Calculated properties

When In2Ga2PSb3 (R3m) is calculated with revPBE, the average volume per atom is 32 Å^3/atom.

When SbBN2 (C2/m) (+1.2% biaxial strain in the (100) plane) is calculated with rVV10, the average volume per atom is 14 Å^3/atom.

When Ti4TaW3C4 (Cm) (+2% biaxial strain in the (001) plane) is calculated with r2SCAN, the average volume per atom is 13 Å^3/atom.

We ran PBEsol+D3(BJ) on Zn2PCl (P3m1) and found that its average volume per atom is 21 Å^3/atom.

When demicheleite-(Br) (BiSBr) (-3% biaxial strain in the (100) plane) is calculated with PBE+D3(BJ), the average volume per atom is 26 Å^3/atom. When unstrained BiSBr (Pnma) is measured, the volume is 26.00 Å³/atom (diffraction).

When ordered Pt3Sb0.5As0.5 (I4mm) is calculated with PET-OMAD-S (machine-learned potential), the average volume per atom is 16 Å^3/atom.

When CoCu (P-6m2) (+1.6% biaxial strain in the (10-10) plane) is calculated with MEAM (force field), the average volume per atom is 12 Å^3/atom.

We ran PBEsol on ZrPtSi2 (Pmc21) (+1% uniaxial strain along [010]) and found that its average volume per atom is 16 Å^3/atom.

When SiGe3C4 (P-43m) (-1.5% biaxial strain in the (111) plane) is calculated with GFN1-xTB (tight binding), the average volume per atom is 12 Å^3/atom.

We ran r2SCAN+rVV10 on TaSTe (P-6m2) and found that its average volume per atom is 23 Å^3/atom.

We ran PBE on CuIn4 (I4/mmm) (+2% uniaxial strain along [001]) and found that its average volume per atom is 24 Å^3/atom.

When B20 CoSi (P213) is calculated with PET-MAD-S 1.6 (machine-learned potential), the average volume per atom is 10 Å^3/atom.

We ran PET-OMat-S+D3(BJ) (machine-learned potential) on LiBS2 (I-42d) and found that its average volume per atom is 14 Å^3/atom.

When SrAg4PSb (R3m) is calculated with PET-MAD-S 1.6 (machine-learned potential), the average volume per atom is 22 Å^3/atom.

When SrCaNb2O6 (P4/mmm) is calculated with WC, the average volume per atom is 13 Å^3/atom.

We ran LDA on Al and found that its average volume per atom is 16 Å^3/atom. When it is measured, the volume is 16.41 Å³/atom (diffraction).

We ran rigid-ion Morse (force field) on MgZnO2 (P3m1) (+3.6% biaxial strain in the (0001) plane) (remark: doubtful: it relaxed to a cell whose proportions differ from the given one's by over 8%) and found that its average volume per atom is 11 Å^3/atom.

When WZ InP is calculated with MACE-MPA-0 (machine-learned potential), the average volume per atom is 27 Å^3/atom. Experimentally, InP (F-43m) has a volume of 25.27 Å³/atom (diffraction).

We ran PBEsol on ZnTe and found that its average volume per atom is 28 Å^3/atom. Experiment gives it a volume of 28.22 Å³/atom (diffraction).

When Pt3Se4Te2 (P3m1) (+2% biaxial strain in the (0001) plane) is calculated with LDA, the average volume per atom is 21 Å^3/atom.

We ran SevenNet-0 (machine-learned potential) on Cu2NiSn (Amm2) (-1.2% uniaxial strain along [010]) and found that its average volume per atom is 14 Å^3/atom. As measured, unstrained Cu2NiSn (Fm-3m) has a volume of 13.26 Å³/atom (diffraction).

We ran PET-OMAD-S (machine-learned potential) on Hf2ZrNbO8 (Amm2) (+0.5% biaxial strain in the (010) plane) and found that its average volume per atom is 11 Å^3/atom.

When Co5Pd3 (P-6m2) (+0.5% uniaxial strain along [0001]) is calculated with PBE, the average volume per atom is 13 Å^3/atom.

When LaPt5 (P6/mmm) is calculated with CHGNet 0.3.0 (machine-learned potential), the average volume per atom is 19 Å^3/atom. As measured, it has a volume of 18.42 Å³/atom (diffraction).